First-principles data

Formula & Symmetry & Case & Theory & Remark & Result & experiment \\
\hline
L12 Ni₃Ti & - & - & MACE-MPA-0 (machine-learned potential) & - & average volume per atom 11.8 Å³/atom & Ni3Ti (P63/mmc): volume = 11.67 Å³/atom (diffraction) \\
RuPtCu2Al4 & Cmm2 & Fe substituting for Al (site 1 of 3), 25% Fe & LDA & - & electronic density of states near the Fermi level (within about 0.4 eV) 0.549 states/eV per atom; spin polarisation in the vicinity of the Fermi level -17.38 %; total magnetic moment per cell 3.326 Bohr magnetons; largest single-site spin moment (m_max) 2.575 Bohr magnetons & - \\
L12 Pd₃Fe & #221 & (111)-oriented surface, 4.5 Å thick layer & PBE & - & average distance from each atom to its closest neighbor 2.582 Å; extent of the slab's atomic coordinates along the surface normal 2.280 Å; shortest interatomic distance d_min 2.582 Å & - \\
ordered Cd₀.₇₅Zn₀.₂₅Se₀.₅Te₀.₅ & #156 & aluminum incorporated on the zinc sublattice, substituted fraction x = 1/4 & r2SCAN & - & calculated widest DOS gap near the Fermi level EF 0.415 eV; calculated energy separation between the highest filled and lowest empty states 0.000 eV & - \\
TaVC₂ & #123 & - & r2SCAN & without LO-TO splitting & top zone-centre optical mode 689 cm⁻¹ & - \\
TiSi & Fm-3m & - & PBEsol & - & calculated bandgap 0.00 eV & TiSi (Pnma): band gap = 0 eV (metallic, no gap) \\
CdZn3S4 & - & (11-20) film, about 8 Å thick (on the ordered crystal's own axes), with Te for the outermost S & r2SCAN & - & ionization potential (IP) 6.24 eV & - \\
Al₄B₄AsP₅Sb₂ & #1 & - & SevenNet-0 (machine-learned potential) & - & average volume per atom 17.8 Å³/atom & - \\
Mg₂Cs₄SbAsI₂ & #1 & - & HSE03 & doubtful: it includes the strain energy of another functional's geometry & formation energy referenced to the Ima2 phases of Cs₂MgAsI and Cs₂MgSbI -0.582 meV atom⁻¹ & - \\
CdMgSSe & R3m & neutral H interstitial, 28-atom cell & PBEsol & doubtful & total magnetic moment per cell 0.092 Bohr magnetons; largest single-site spin moment (m_max) 0.015 Bohr magnetons & - \\
ordered W₀.₅Mo₀.₅Al₅ & #149 & mercury incorporated on the aluminum sublattice (site 4 of 5), substituted fraction x = 1/30 & r2SCAN & - & electronic density of states near the Fermi level (within about 0.4 eV) 0.185 states/eV per atom & - \\
NiSi2 & - & (111) film, about 9 Å thick, with Mo for the outermost Si & LDA & - & net magnetic moment μ 0.36 μ_B/atom & - \\
MoW₂S₃Se₃ & #8 & - & GLLB-SC & doubtful & electron effective mass m* 0.57 m₀ & - \\
tetragonal iron(II) telluride & - & freestanding sheet, 2-layer & rev-vdW-DF2 & - & work function 4.55 eV & FeTe (P4/nmm): work function = 4.43 eV (film, 10 layers, (001) face, UPS) \\
GeSi₅ & #119 & neutral silicon vacancy (site 3 of 3), 30-atom supercell, Ge-rich conditions & revPBE & - & E_form 3.29 eV & - \\
GaIn₂Sb₃ & #8 & tin incorporated on the gallium sublattice, substituted fraction x = 1/5 & PBEsol & - & calculated energy separation between the highest filled and lowest empty states 0.000 eV & - \\
CaMg2Bi2 & P-3m1 & (0001) surface, 22.8 Å film & PBEsol+D3(BJ) & doubtful: it includes the strain energy of another functional's geometry & surface energy per unit area 0.82 J/m² & - \\
palladium diarsenide & #205 & (001)-oriented surface, 12.2 Å thick layer & r2SCAN & doubtful: it includes the strain energy of another functional's geometry & surface energy per unit area 0.84 J/m² & - \\
Au₂Mn & #139 & (001)-oriented surface, 17.4 Å thick layer & PBEsol & - & average distance from each atom to its closest neighbor 2.746 Å; extent of the slab's atomic coordinates along the surface normal 15.87 Å; shortest interatomic distance d_min 2.738 Å & - \\
CaF2-type platinum dialuminide & - & neutral antisite aluminum on the platinum sublattice, 48-atom supercell & r2SCAN & - & electronic density of states near the Fermi level (within about 0.4 eV) 0.354 states/eV per atom & - \\
Mg2CdO3 & Immm & - & PBE & - & lattice parameter along the a axis 3.118 Å; cell parameter along the b axis 4.502 Å; lattice parameter c 9.484 Å; density 5.214 g/cc; average distance from each atom to its closest neighbor 2.134 Å; shortest interatomic distance d_min 2.080 Å & - \\
GaNbS2Se2 & Pm & - & PBE+D3(BJ) & - & mean layer spacing 5.743 Å & - \\
yttrium scandate & #156 & (112̄0)-oriented surface, 7.1 Å thick layer & PBE & - & surface energy per unit area 1.19 J/m² & - \\
ordered Sn₁.₅Ge₁.₅H & - & freestanding sheet & r2SCAN & - & calculated bandgap 0.00 eV & - \\
BiLaS₃ & #156 & (112̄0)-oriented surface, 9.2 Å thick layer & LAK & - & ionization potential (IP) 5.47 eV & - \\
Ba4Y2ScInSe10 & Cm & - & PET-MAD-S 1.6 (machine-learned potential) & - & polycrystalline shear modulus in the Voigt-Reuss-Hill approximation 20.73 GPa; E_VRH 51.94 GPa; Γ-point frequency of the computational cell's topmost phonon branch 316.6 cm⁻¹; formation energy referenced to the Cmc21 phases of Ba₂YInSe₅ and Ba₂YScSe₅ 4.519 meV atom⁻¹; Poisson's ratio (Hill) 0.253; longitudinal wave velocity of the polycrystalline aggregate 3.482 km s⁻¹ & - \\
TiPN3 & Amm2 & neutral H interstitial, 30-atom cell & PBEsol & - & largest displacement of a host atom 0.333 Å & - \\
tantalum digermanide & #180 & (0001)-oriented surface, 11.2 Å thick layer & rev-vdW-DF2 & doubtful: it includes the strain energy of another functional's geometry & surface energy per unit area 1.97 J/m² & - \\
ordered AcOBr₀.₇₅Cl₀.₂₅ & #107 & - & PBEsol & - & longitudinal wave velocity of the polycrystalline aggregate 3.694 km s⁻¹; transverse elastic wave velocity in the polycrystal 2.047 km s⁻¹; Debye temperature from elastic constants 241.9 K & - \\
α-quartz germania & #152 & (0001)-oriented surface, 5.6 Å thick layer & PBEsol & - & ionization potential (IP) 7.98 eV & - \\
AuSn2 & Pbca & - & PW91 & - & electronic density of states near the Fermi level (within about 0.4 eV) 0.348 states/eV per atom & - \\
HfTiMo2Si4 & C2/m & neutral Ti-on-Mo antisite, 32-atom cell & r2SCAN & - & mean outward relaxation of the nearest neighbours around the defect 0.022 Å; largest displacement of a host atom 0.084 Å & - \\